Computed values

## TiVO4 (P21/m)
PBEsol results
lattice constant a: 5.824 angstrom
b lattice parameter: 3.669 angstrom
unit-cell edge length c: 8.940 angstrom
calculated density: 2.831 g/cm³
⟨dNN⟩: 1.787 angstrom
lattice angle β of the conventional cell: 91.48 deg

## HfTi2N3 (C2/m), -3% biaxial strain in the (001) plane
PBEsol results
lattice constant a: 12.90 angstrom
b lattice parameter: 2.966 angstrom
unit-cell edge length c: 6.196 angstrom
calculated density: 9.057 g/cm³
⟨dNN⟩: 2.067 angstrom
minimum first-shell coordination distance d_min of Ti: 2.013 angstrom

## yttrium orthoaluminate (R32, #155)
PBEsol results
lattice constant a: 5.332 angstrom
unit-cell edge length c: 13.80 angstrom
calculated density: 4.806 g/cm³
⟨dNN⟩: 2.010 angstrom
measured: YAlO3 (orthorhombic perovskite, Pnma): density = 5.35 g/cm³

## Rb2Co2Si2O7 (P-31m, #162)
PBE+U results
lattice constant a: 5.230 angstrom
unit-cell edge length c: 6.728 angstrom

## RhCuAl4 (P4/mmm)
PBE results
lattice constant a: 4.287 angstrom
unit-cell edge length c: 5.488 angstrom
calculated density: 4.518 g/cm³
⟨dNN⟩: 2.544 angstrom

## Ti2GaAl (Pmmm, #47), -2% isotropic strain within the (001) plane
PBE results
lattice constant a: 2.768 angstrom
b lattice parameter: 3.949 angstrom
unit-cell edge length c: 5.732 angstrom
calculated density: 5.100 g/cm³
⟨dNN⟩: 2.768 angstrom
minimum first-shell coordination distance d_min of Ga: 2.768 angstrom

## LiGdO2 (Pnma)
PBE+U results
lattice constant a: 11.45 angstrom
b lattice parameter: 3.459 angstrom
unit-cell edge length c: 5.355 angstrom
measured: a = 11.34, b = 3.448, c = 5.326 Å (diffraction, on the paper's own axes)

## K5CuSb2 (R-3m, #166), -1.2% isotropic strain within the (0001) plane
PBEsol results
lattice constant a: 5.819 angstrom
unit-cell edge length c: 27.91 angstrom
calculated density: 3.058 g/cm³
⟨dNN⟩: 3.111 angstrom
minimum first-shell coordination distance d_min of Cu: 2.469 angstrom
maximum first-shell bond length around copper: 2.469 angstrom

## GdAu (Pm-3m, #221), under 4 GPa
PBE results
lattice constant a: 3.585 angstrom
calculated density: 12.77 g/cm³
⟨dNN⟩: 3.105 angstrom
mean bond length between the Au site and its 8 nearest neighbours: 3.105 angstrom
measured: GdAu (Pm-3m) at ambient pressure: a = 3.593 Å (diffraction)

## carbon (Fmmm, #69), [100] axis strained uniaxially by -1%
rev-vdW-DF2 results
lattice constant a: 2.442 angstrom
b lattice parameter: 4.277 angstrom
unit-cell edge length c: 6.676 angstrom
calculated density: 2.288 g/cm³
⟨dNN⟩: 1.415 angstrom
minimum first-shell coordination distance d_min of C: 1.415 angstrom
measured: C (Fmmm): a = 2.456, b = 4.254, c = 6.696 Å (diffraction, on the paper's own axes); unstrained C (phase not stated): density = 3.5 g/cm³ (293 K, higher of two allotrope values)

## Ge4SSe2Te (Pm, #6), [100] axis strained uniaxially by +2.4%
rev-vdW-DF2 results
lattice constant a: 4.557 angstrom
b lattice parameter: 3.886 angstrom
unit-cell edge length c: 11.00 angstrom
calculated density: 5.183 g/cm³
⟨dNN⟩: 2.559 angstrom
minimum first-shell coordination distance d_min of Ge: 2.417 angstrom

## CsTl2VF6 (R-3, #148)
PBE+U results
lattice constant a: 6.231 angstrom
unit-cell edge length c: 40.64 angstrom